Computed values

* bismuth vanadium tetraoxide (BiVO4) [P4/nbm], (1 0 0) facet, 8.4 Å film: r²SCAN+rVV10 valence band maximum below the vacuum level 7.17 eV
* Cd4MnS5 [Cm], neutral cadmium monovacancy (site 4 of 4), 30-atom cell: GGA-PBEsol mean outward relaxation of the nearest neighbours around the defect -0.120 Å, greatest distance moved by any host atom 0.254 Å
* SnCSi6 [P-42m]: GFN1-xTB (tight binding) formation energy referenced to the P-4m2 phases of SnSi3 and CSi3 69.56 meV atom⁻¹
* Sc4In2O9 [Cm]: SevenNet-0 (machine-learned potential) formation energy referenced to the C2/m phases of In2O3 and Sc2O3 20.23 meV atom⁻¹
* PdAuAl4 [R-3m], (11-20) facet, 6.4 Å film: PW91 workfunction 4.54 eV
* FeSi-type ruthenium monosilicide [P213]: PBE+D2 theoretical minimum vertical band gap 0.323 eV; vs measured: band gap 0.26 eV (electrical transport)
* germanium-I, (0 0 1) facet, 5.8 Å film, hydrogen-capped: GGA-PBEsol electron affinity 3.26 eV
* Cs2BrI [P4/mmm]: r²SCAN+D3(BJ) theoretical E_gap 4.46 eV